With SevenNet-l3i5 (machine-learned potential), we obtain for Cu3VS3Te (R3m) a bulk modulus of 41 GPa. With OFR2, we obtain for Zn3Se2Te (P3m1) a hole mass (harmonic mean over directions) of 0.252 m_e. Calculations on LiZr₃O₆ (Cm) with MS-B86bl (remark: doubtful: it includes the strain energy of another functional's geometry) yield a formation energy of -2.98 eV per atom. Calculations on NaSc2SbO6 (R3) (on the lattice of NaSc2BiO6) with SevenNet-0 (machine-learned potential) yield an elastic constant C44 of 42.40 GPa, a Poisson's ratio (Hill average) of 0.276, a longitudinal speed of sound in a polycrystal of 6.254 km/s, a transverse speed of sound in a polycrystal of 3.477 km/s and an elastic Debye temperature of 488.3 K. Measurements on Cs2ReCl6 (Fm-3m) find a volume of 29.96 Å³/atom (diffraction). Calculations on Cs2ReCl6 (Fm-3m) with PBEsol yield a volume of 29.6 Å³ per atom. With r²SCAN, we obtain for CoNiGeSi (Pm) (+1% biaxial strain in the (001) plane, other dimensions held) a density of states within about 0.2 eV of the Fermi level of 0.319 states/eV per atom, an energy relative to the unstrained cell of 3.146 meV/atom and a mean in-plane stress, positive in tension of 4.090 GPa. Calculations on BaAgZn2 (R-3m) with r²SCAN yield a lattice constant a of 4.529 Å, a lattice constant c of 17.33 Å, a density of 6.083 g/cm³ and a mean distance to the nearest neighbour of 2.821 Å. Calculations on Pb₅ZnS₃Te₃ (P3m1) (at the lattice parameters of Pb₅CdS₃Te₃) with evGW0@r²SCAN yield a calculated smallest direct gap of 1.192 eV and a median energy of the optical transitions of 2.935 eV.